Calculated properties

crystal	symmetry	case	theory	remark	result	lab value
Rb2TeCl3Br3	R3m	-	PBE	doubtful	mean electron effective mass 0.47 m_e	-
quartz-type gallium orthoarsenate	-	-	MACE-MPA-0 (machine-learned potential)	-	volume 15.1 Å³/atom	volume = 13.63 Å³/atom (293 K, diffraction)
monoclinic ZnHgCd3Se5	No. 8	-	Stillinger-Weber (force field)	-	lowest optical phonon at the zone centre (negative if imaginary) 52.93 cm⁻¹	-
orthorhombic InScN2	No. 31	+2.4% strain along [001], no Poisson relaxation	PBEsol	-	static dielectric constant 12.9	-
orthorhombic FeCaOS	No. 36	(001) plane strained biaxially by -0.5%	PBE	-	largest spin moment on one atom 3.003 μB; energy relative to the unstrained cell 0.331 meV/atom; mean in-plane stress, positive in tension -0.564 GPa	-
tetragonal Al2Ga2PAs3	No. 115	(001) plane strained biaxially by +0.5%	PBEsol	doubtful	mean electronic relative permittivity 10.96; long-wavelength refractive index (mean over directions) 3.311	-
monoclinic Ni3RuGe2Si2	No. 6	-	MACE-MPA-0 (machine-learned potential)	-	formation energy -0.42 eV/atom	-
WAg	Cmmm	at 2.5 GPa	PBEsol	-	calculated band gap 0.00 eV	-
cubic In2SmLu	No. 225	-	PBE+U	not the ground state	net magnetic moment 1.46 μB/atom	-
LaFe4P12	Im-3	-2.4% uniaxial strain along [111], other dimensions held	PBE	doubtful	energy relative to the unstrained cell 8.270 meV/atom	-
tetragonal VTaCu6Se8	No. 115	(001) plane strained biaxially by +2%	PBEsol	-	calculated band gap 0.89 eV	-
orthorhombic SnGeO4	No. 65	-	GW (G0W0 from PBE)	-	calculated smallest direct gap 2.259 eV	-
tetragonal Cu5Cl4Br	No. 139	-	PBEsol0	-	calculated band gap 2.79 eV	-
monoclinic ZnCu7	No. 10	(001) plane strained biaxially by +1.6%	PBE+D3(BJ)	-	calculated band gap 0.00 eV	-
tetragonal PbLi2NP	No. 123	-	PBE	without LO-TO splitting	highest zone-center phonon frequency 583 cm-1	-
trigonal In2Al2N3As	No. 156	-	r²SCAN+rVV10	-	density of states within about 0.2 eV of the Fermi level 0.098 states/eV per atom	-
AgAu2Sn	Pmm2	+1.2% uniaxial strain along [010]	PET-OMat-S (machine-learned potential)	-	volume 19.6 Å³/atom	-
tin(II) sulfide (SnS)	-	free-standing 2D crystal, uniaxial strain εxx = +0.8%, x ∥ shortest lattice vector	PBEsol	-	calculated band gap 1.26 eV	-
hexagonal NbMoSe4	No. 187	at 8 gigapascals	PBE+D3(BJ)	-	volume 18.3 Å³/atom	-
InGaAl2P4	Pmm2	-	HSE06@PBE	-	calculated band gap 2.21 eV	-
GaB2N2As	Cm	+1.2% biaxial strain in the (001) plane	LDA	-	mean electron effective mass 0.35 m_e	-
PdS	Fm-3m	-	PBEsol	-	density of states within about 0.2 eV of the Fermi level 0.580 states/eV per atom; mean Fermi velocity 8.699 10⁵ m/s	-
cubic NbInSr2O6	No. 225	-	PBEsol	-	formation energy -2.66 eV/atom	-
orthorhombic PtCo2Fe	No. 25	uniaxially strained by +0.8% along [010]	AM05	-	density of states within about 0.2 eV of the Fermi level 0.922 states/eV per atom; spin polarisation near the Fermi level -55.97 %; largest spin moment on one atom 2.736 μB	-